Computed values

[DFT (r2SCAN)] Ta2MoO8 [Cmm2, orthorhombic]: calculated Eg = 1.62 eV
[DD-r2SCANH] Rb2PbAs2 [Ibam, orthorhombic]: calculated Eg = 1.50 eV
[PBEsol+D3] RbClF [I4/mmm, tetragonal]: calculated Eg = 2.84 eV
[hybrid DFT (HSE06)] BaHfAs2O8 [C2/m, monoclinic]: calculated Eg = 6.09 eV
[DFT (r2SCAN)] K2PdO2 [Immm, orthorhombic]: calculated Eg = 1.80 eV
[DFT (r2SCAN)] La2PdCuGe2 [P-6m2, hexagonal], +2.4% uniaxial strain along [1-100], other dimensions held: calculated Eg = 0.00 eV
[hybrid DFT (HSE06)] SrYPt2Ga2 [P-3m1, trigonal]: calculated Eg = 0.00 eV
[HSE12] Mg2GeSe4 [Fd-3m, cubic], at 1.5 GPa: calculated Eg = 0.56 eV [experiment: Mg2GeSe4 (orthorhombic, Pnma) at ambient pressure: band gap = 2.02 eV (single crystal)]
[DFT (r2SCAN)] ordered SnS0.4Te0.6 [Cm, monoclinic] (remark: doubtful: so small a gap may close between the k-points): calculated Eg = 0.09 eV
[GLLB-SC] BeCu2BrCl3 [Cm], -2.4% biaxial strain in the (010) plane: calculated Eg = 4.50 eV
[hybrid DFT (HSE06)] Ba2SeH2 [I4/mmm, tetragonal], -0.5% biaxial strain in the (100) plane: calculated Eg = 2.94 eV
[hybrid DFT (HSE06)] B3N2P [I-4m2, tetragonal], at 9 GPa: calculated Eg = 2.32 eV
[WC] PdAg5 [P2/m, monoclinic]: calculated Eg = 0.00 eV
[vdW-DF-cx] WMo8 [I4/mmm, tetragonal], +2.4% biaxial strain in the (100) plane: calculated Eg = 0.00 eV
[evGW@r2SCAN] ordered Al0.5In1.5GeS [C2, monoclinic], on the lattice of AlIn3Si2S2: calculated Eg = 1.35 eV
[B1WC] chalcopyrite lithium indium telluride, +2.4% biaxial strain in the (110) plane, other dimensions held: calculated Eg = 2.13 eV [experiment: unstrained LiInTe2 (tetragonal, I-42d): band gap = 1.5 eV (direct)]
[HISS+SOC] cesium lead bromide [Cmcm, orthorhombic]: calculated Eg = 3.00 eV
[hybrid DFT (HSE06)] Bi2Se3 [R-3c]: calculated Eg = 1.20 eV [experiment: Bi2Se3 (trigonal layered, R-3m): band gap = 0.2 eV (optical measurement)]
[MS-PBEl] germania [I41/amd, tetragonal]: calculated Eg = 2.76 eV [experiment: GeO2 (rutile, P42/mnm): band gap = 4.68 eV]
[DFT (r2SCAN)] CaZrCl6 [Fm-3m, cubic]: calculated Eg = 3.64 eV
[DFT-LDA] Re3N [P-6m2, hexagonal]: calculated Eg = 0.00 eV
[DSH] Cs2BrClF4 [P2/m, monoclinic]: calculated Eg = 8.56 eV
[DFT (r2SCAN)] BaZn2Ni [R-3m, rhombohedral]: calculated Eg = 0.00 eV
[hybrid DFT (HSE06)] tantalum nitride [Pm-3m, cubic]: calculated Eg = 0.00 eV [experiment: TaN (ε, hexagonal, P-62m): band gap = 0 eV (a metal, no gap)]
[hybrid DFT (HSE06)] copper gallium sulfide [I-42d, tetragonal], on the lattice of CuInS2: calculated Eg = 1.56 eV [experiment: unstrained CuGaS2 (chalcopyrite, I-42d): band gap = 2.43 eV (300 K)]
[DFT (r2SCAN)] Cr3N2 [R-3m, rhombohedral]: calculated Eg = 0.00 eV
[HISS] Cu3Au-type Ni3Sn: calculated Eg = 0.00 eV [experiment: Ni3Sn (P63/mmc): band gap = 0 eV (a metal, no gap)]
[hybrid DFT (HSE06)] half-Heusler TaFeSb [F-43m, cubic], +0.8% biaxial strain in the (111) plane: calculated Eg = 1.57 eV [experiment: unstrained TaFeSb (F-43m): band gap = 0.53 eV (room-temperature FTIR reflectance)]
[HSEsol] IrRhZn4Si2 [P-6m2, hexagonal]: calculated Eg = 0.00 eV
[HSE12s] SrZnSi [P63/mmc], on the lattice of BaZnSi: calculated Eg = 0.00 eV
[HSE06+D3(BJ)] SbAs3S2Se4 [Cm]: calculated Eg = 0.86 eV
[evGW@r2SCAN] Sr3Ti2ZrO9 [P-3m1, trigonal], -1.2% biaxial strain in the (0001) plane: calculated Eg = 4.81 eV